First-principles data

LiPrP (space group P4/nmm) | r²SCAN+rVV10 | bulk modulus: 68 GPa
SrCa3Sn4O12 (space group Pm) | r2SCAN | bulk modulus: 165 GPa
RbTiNbO5 (space group Pnma) | r2SCAN | bulk modulus: 76 GPa
BaMn2O4 (space group Pbcm) | r²SCAN+rVV10 | bulk modulus: 96 GPa
Mg5Rh3 (space group I4/mmm) | r²SCAN+rVV10 | bulk modulus: 100 GPa
GdIrCu (space group Imma) | r²SCAN+rVV10 | bulk modulus: 156 GPa
monoclinic gadolinium oxide | r2SCAN | bulk modulus: 146 GPa; vs experiment: bulk modulus = 114 GPa (powder, sonic resonance)
Ga14AlVO24 (space group P1) | r2SCAN | bulk modulus: 183 GPa
pauflerite (vanadyl sulfate) | r²SCAN+U | bulk modulus: 63 GPa
ordered inverse spinel zinc orthostannate (space group P4_322) | r2SCAN | bulk modulus: 165 GPa; vs experiment: Zn2SnO4 (inverse cubic spinel, Fd-3m): bulk modulus = 150 GPa (300 K, high-pressure synchrotron powder XRD)
L10 MnGa (space group P4/mmm) | r2SCAN | bulk modulus: 100 GPa
TmNiIn4 (space group Cmcm) | r2SCAN | bulk modulus: 80 GPa
Sc15OsMo8O48 (space group Fmm2) | r2SCAN | bulk modulus: 198 GPa
MnTa2Te6 (space group C2/m) | r²SCAN+rVV10 | bulk modulus: 38 GPa
Ba4CoNbO8 (space group Cmmm) | r2SCAN | bulk modulus: 99 GPa
AgAlGeSe4 (space group I-4) | r2SCAN | bulk modulus: 36 GPa
Hf3Se2 (space group P6_3/mmc) | r2SCAN | bulk modulus: 129 GPa
Hf4PdAg (space group P4/mmm) | PBEsol | bulk modulus: 136 GPa
Y7HgS5 (space group Cmcm) | r²SCAN+rVV10 | bulk modulus: 90 GPa
BaOsGa3 (space group Pm-3m) | r2SCAN | bulk modulus: 91 GPa
NdAu2Al2 (space group P4/nmm) | r2SCAN | bulk modulus: 109 GPa
Sr2Ga2O5 (space group Pbca) | r²SCAN+rVV10 | bulk modulus: 88 GPa
hexagonal delafossite silver ferrite | r²SCAN+U | bulk modulus: 149 GPa
Zr4CuAl (space group I422) | r2SCAN | bulk modulus: 109 GPa
CaThN2 (space group R-3m) | r2SCAN | bulk modulus: 129 GPa
Pd5AgSi (space group P4/mmm) | r²SCAN+rVV10 | bulk modulus: 173 GPa
W5Re (space group Cmmm) | r2SCAN | bulk modulus: 331 GPa
HgZnTe2 (space group I-42d) | r²SCAN+rVV10 | bulk modulus: 48 GPa
ZnMoO4 (space group P2/c) | r²SCAN+U | bulk modulus: 150 GPa
Sr24Hf6O35S (space group P1) | r2SCAN | bulk modulus: 92 GPa
Zr4O5N2 (space group I4cm) | r²SCAN+rVV10 | bulk modulus: 233 GPa
BaYZn3GaO7 (space group P6_3mc) | r2SCAN | bulk modulus: 129 GPa